Simulation summary

[r2SCAN] CaZn2Si2 in I4/mmm: E_form = -0.34 eV per atom
[r2SCAN] PtIrO2 in R-3m: G = 60 GPa, Young's modulus of elasticity = 165 GPa
[r2SCAN] Lu2Sc4SiS5 in Cmcm, (310) surface: work function Φ = 3.32 eV
[strained cells' stresses (r²SCAN)] CaMo2O4 in P-1, temperature: 900, bands: hse06, carriers: electrons, doping: 19: input longitudinal modulus for the AMSET calculation = 280 GPa
[r²SCAN+rVV10] Cs2ZrO3 in Cmcm, (110) face: specific surface energy = 0.44 J m-2
[r2SCAN] TaNb2B3O12 in I4_1/amd, (103) face: specific surface energy = 0.93 J m-2
[r²SCAN+rVV10] Pt4Zn3Ga in Pmmm, (301) surface: work function Φ = 4.83 eV
[r2SCAN] Ni2RhIr2 in C2/m: G = 146 GPa, Young's modulus of elasticity = 373 GPa
[r²SCAN+U] PdWO4 in Pnma: V/N = 17.6 Å³/atom
[the Bethe-Salpeter equation (on r²SCAN's bands)] uzonite (As4S5): lowest singlet exciton binding energy from the Bethe–Salpeter equation = 0.278 eV, oscillator strength of the first bright exciton along its strongest polarization direction = 1.0 per nm³, total oscillator strength per unit volume of the lowest-energy bright exciton = 0.32 per nm³, energy spacing from the lowest singlet exciton (S1) to the first nondark one = 0.000 meV, energy separation from S1 to the first bright excitonic state = 0.000 meV
[r²SCAN+rVV10] ordered Zr0.5Ti0.5N in R-3m: width of the hyperbolic energy window = 0.00 eV, C* value in CIELAB colour space = 31, lightness L* = 91, a* = -5, b* component in CIE L*a*b* color space = 31, lowest of the three principal plasma energies = 7.45 eV
[r2SCAN] Rh2Ir in I4_1/amd: intermediate-to-maximum principal plasma frequency ratio = 1, fraction of incident solar radiation absorbed by a flat surface = 17 %, T_vis (daylight, 10 nm thick film) = 9 %, LSPR quality factor −ε′/ε″ (λ = 633 nm) = 0.94, R(633 nm) = 80 %, reflectance difference between polarizations at 633 nm = 0 points
[r2SCAN] HfB in I41/amd: G = 166 GPa, Young's modulus of elasticity = 392 GPa
[Boltzmann equation in the hybrid HSE06] CuTaO3 in R-3c, temperature: 300: orientationally averaged κph at room temperature from the BTE with HSE06 force constants = 5.34 W m⁻¹ K⁻¹, lattice thermal conductivity along the least conductive direction at room temperature (BTE, HSE06) = 5.00 W m⁻¹ K⁻¹, anisotropy factor κ_lat(max)/κ_lat(min) at room temperature from the BTE with the HSE06 hybrid functional = 1.20, average fractional linewidth Γ/ω at room temperature from the HSE06 phonon BTE = 4.43 %, relative coherence contribution to the lattice thermal conductivity at room temperature (BTE, HSE06) = 11.42 %
[r2SCAN] NbAsO4 in Pna2_1: calculated direct gap Eg^dir = 3.30 eV
[r2SCAN] BeGeP2 in Pna2_1, (100) face: specific surface energy = 1.00 J m-2
[AMSET (on r²SCAN's bands)] La3Ga5O12 in Ia-3d, wavelength: 213, thickness: 1200, diameter: 40, bias: 3, gap: HSE06, bands: semilocal, shift: 0.72 (remark: with an input set by hand): μe in the photodiode = 122.1 cm²/(V s), mobility μp of holes in the photodiode material = 4.3 cm²/(V s)
[r²SCAN+U] Nd3Ni2TaO9 in P2_1/c: energy relative to the most stable decomposition products = 7 meV atom⁻¹
[r²SCAN+rVV10] CaZrO3 in R-3c: V/N = 13.1 Å³/atom [expt.: CaZrO3 (Pm-3m): volume 12.99 Å³/atom (diffraction)]
[r2SCAN] YScSe2 in Fd-3m: mass density = 5.48 g/cc, energy relative to the most stable decomposition products = 27 meV atom⁻¹, cohesive energy = 5.20 eV per atom, total DOS at the Fermi energy = 0.58 per eV per atom
[HSE06] Mg2Al3O6 in I-43m: E_form = -2.85 eV per atom
[r2SCAN] RbPd5Sb3 in Cmcm: Fermi velocity = 4.24 10⁵ m/s
[r²SCAN+rVV10] NaAsSeS in Pm: G = 13 GPa, Young's modulus of elasticity = 35 GPa
[r2SCAN] Ti8C3N2 in C2/m: attenuation length at a wavelength of 30.4 nm from time-dependent DFT = 10.2 nm, attenuation length at a wavelength of 58.4 nm from time-dependent DFT = 9.6 nm, TDDFT reflectance at 30.4 nm = 1.42 %, TDDFT reflectance at 58.4 nm = 11.7 %
[r2SCAN] SrLa2O4 in R-3m, (0001) face: VBM depth below vacuum = 4.42 eV
[r2SCAN] cubic perovskite BaSiO3: G = 138 GPa, Young's modulus of elasticity = 338 GPa
[r²SCAN+rVV10] HgBS in P-3m1: max. eigenvalue of the ωp tensor = 4.17 eV
[r2SCAN] CaCu6O8 in Fm-3m, (111) face: specific surface energy = 0.67 J m-2
[r²SCAN+rVV10] KAuH3 in P4/mbm, (201) surface: specific surface energy = 0.36 J m-2
[r²SCAN's bands fitted to HSE06's (with spin-orbit coupling)] CsCuO in Cmcm, temperature: 600, bands: hse06, carriers: holes, doping: 19: bandgap of the input band structure (HSE06 with SOC) = 2.25 eV
[HSE06] RbTaO3 in R-3: calculated direct gap Eg^dir = 6.07 eV, calculated E_gap with SO coupling = 6.06 eV, mass density = 6.34 g/cc, energy relative to the most stable decomposition products = -18 meV atom⁻¹
[r2SCAN] ZrMoN2 in Pnma, (110) face: work function Φ = 3.57 eV